When AsBaGe [P-6m2] is calculated with HSE03, the volume is 29.2 Å³ per atom. When EuRhSi [P4/nmm] is calculated with SevenNet-0 (machine-learned potential), the volume is 21.0 Å³ per atom. We ran LDA on ordered Sc₀.₇₅In₀.₂₅N [P4/mmm] (+1% uniaxial strain parallel to [001]) and found that its volume is 11.4 Å³ per atom. When Cu₂GaSe₄Tl [I-4] is calculated with PET-OMAD-S (machine-learned potential), the volume is 23.2 Å³ per atom. When ordered InAs₀.₂Sb₀.₈ [Cm] is calculated with HISS+SOC, the volume is 33.0 Å³ per atom. We ran PBEsol on ordered Sr₀.₅Ca₀.₅O₂ [P2/c] and found that its volume is 13.6 Å³ per atom. We ran OFR2 on KO₄Se [P-1] and found that its volume is 16.5 Å³ per atom. We ran WC on Pt [I4/mmm] and found that its volume is 15.4 Å³ per atom. Experiment gives Pt (Fm-3m) a volume of 15.08 Å³/atom (diffraction). When C40 Si₂V is calculated with AM05, the volume is 12.4 Å³ per atom. In experiments on it, the volume is 12.82 Å³/atom (diffraction). We ran r2SCAN on half-Heusler AuScSn [F-43m] (-3% uniaxial strain parallel to [001]) and found that its volume is 22.4 Å³ per atom. Measurements on unstrained AuScSn (F-43m) find a volume of 22.04 Å³/atom (diffraction). When AgHfZr [P4/nmm] is calculated with MS2, the volume is 20.3 Å³ per atom. When ordered Al₀.₇₅Ga₀.₂₅O [P1] is calculated with vdW-DF2, the volume is 15.7 Å³ per atom.